Calculated properties

r²SCAN gives Ti2Pd3 in Cmcm a calculated bandgap energy of 0.00 eV. r²SCAN-L predicts that MoRuCo in P6_3/mmc has a calculated bandgap energy of 0.00 eV. optB88-vdW predicts that InSnTe in R-3m (remark: doubtful: the k-points may have missed a band edge, or a crossing of bands) has a calculated bandgap energy of 0.16 eV. N12 gives Zr3FeSe6 in R-3 a calculated bandgap energy of 0.00 eV. HSE12+SOC predicts that stannite Cu2HgGeS4 in I-42m (biaxially strained by +1% in the (100) plane) has a calculated bandgap energy of 1.59 eV. Measurements on unstrained Cu2HgGeS4 (high-temperature orthorhombic, Pmn21) find a band gap of 1.6 eV. PBEsol gives ZrTiO4 in P2/c (-2% biaxial strain in the (010) plane) a calculated bandgap energy of 3.08 eV. When unstrained ZrTiO4 (alloy, Pbcn) is measured, the band gap is 3.65 eV (diffuse reflectance at room temperature). PBEsol+DMFT gives Os2Co3Ge in P-3m1 (on the lattice of Fe2Co3Ge) a calculated bandgap energy of 0.00 eV. HSE06 predicts that BaAl2SnO6 in P4/mmm (pressurized to 12 GPa) has a calculated bandgap energy of 0.84 eV. HISS gives C14H14N4S4 in P-1 a calculated bandgap energy of 1.00 eV. TASK gives Tl2O (thallium(I) oxide) in R-3m a calculated bandgap energy of 1.52 eV. sX-LDA gives Heusler YPd2Sb a calculated bandgap energy of 0.00 eV. LAK gives Mo2Ge in P-31m a calculated bandgap energy of 0.00 eV. r²SCAN gives wurtzite gallium phosphide in P6_3mc ([1-100], [11-20] shear strain component = +2.25%) a calculated bandgap energy of 1.55 eV. Experimentally, GaP (P63mc) has a band gap of 2.19 eV (nanostructure, film, 10 K, photoluminescence excitation). HSE06 gives Sc4CoAu2Ga in R-3m a calculated bandgap energy of 0.00 eV. r²SCAN gives PbSO3 (lead sulfite) in P2_1/m ([010], [100] shear strain component = +2.4%) a calculated bandgap energy of 3.78 eV. PBEsol predicts that RhSn4 in P3_121 (pressurized to 0.5 GPa) has a calculated bandgap energy of 0.00 eV. OFR2 predicts that TiPt3Al5 in Imm2 (uniaxial strain ∥ [100]: +2%) has a calculated bandgap energy of 0.00 eV. HSE06 predicts that 9R-BaGeO3 in R-3m has a calculated bandgap energy of 3.76 eV. TASK predicts that anti-Ruddlesden–Popper Ca4Bi2O (biaxially strained by +4.5% in the (100) plane) has a calculated bandgap energy of 1.63 eV. PBEsol predicts that L10 FeAu has a calculated bandgap energy of 0.00 eV. B1WC gives MgBe3Se4 in P-43m (-3% biaxial strain in the (001) plane) a calculated bandgap energy of 3.30 eV. PBEsol predicts that Zn3S2Se in P-4m2 has a calculated bandgap energy of 1.65 eV. r²SCAN+D4 gives C3H3N7O3 in P-1 (biaxially strained by -1.6% in the (100) plane) a calculated bandgap energy of 3.42 eV. r²SCAN predicts that ZrCrW in P-4m2 has a calculated bandgap energy of 0.00 eV.